First-principles data

Formula; Space group; Case; measured; Theory; Remark; Result
V₂Cr₂C₃; C2/m, monoclinic; -; -; r2SCAN; -; magnetization M 0.00 μB per atom
In₂AlN₃; Cmc2₁, orthorhombic; -; -; r²SCANh; -; magnetization M 0.00 μB per atom
TiPt₇; I4/mmm, tetragonal; -; -; r2SCAN; -; "shear modulus 85 GPa; elastic modulus (E) 231 GPa"
KV3O7; C2/m; -; -; r²SCAN+U; the magnetic order is undecided; "largest site-resolved magnetic moment 0.71 μB; μ_0M_s 0.16 T; FM stabilisation energy against the most favourable competing order 0.0 meV per magnetic atom"
Ba2BiTaO6; C2/m; -; -; r2SCAN; -; formation energy from the elements -2.77 eV atom⁻¹
Sm₂Ir₂Cd(001) surface; Immm, orthorhombic; -; -; r2SCAN; -; work function 2.52 eV
ordered Ga₀.₂₅Al₀.₇₅N; Pm, monoclinic; start: r²SCAN; Ga0.25Al0.75N (alloy, wurtzite, P63mc): band gap 5.25 eV (film, 300 K, deep-UV photoluminescence); G₀W₀@r²SCAN; -; "minimum direct G0W0 band gap (r2SCAN starting point) 5.53 eV; Eg,dir − Eg (G0W0 on r2SCAN) 0.00 eV"
A15 V3Ge; Pm-3n; no spin; V3Ge (Pm-3n): volume 13.61 Å³/atom (diffraction); r2SCAN; -; cell volume per atom 13.3 A^3/atom
Ni2PtB; Pnma; (010) surface; -; r2SCAN; on (010), O next to Ni, H to Ni and Pt; "r2SCAN activation energy for dissociation of adsorbed H₂O 0.74 eV; transition-state (TS) energy for H₂O splitting at the r2SCAN level -0.07 eV"
ScInSe3; Fddd; -; -; r2SCAN; -; bulk elastic modulus 42 GPa
NiHfF₆; Fm3̄m, cubic; -; -; HSE06; the magnetic order is undecided; "largest site-resolved magnetic moment 1.78 μB; μ_0M_s 0.00 T"
LaIrSb; Pnma, orthorhombic; -; -; r2SCAN; -; magnetization M 0.00 μB per atom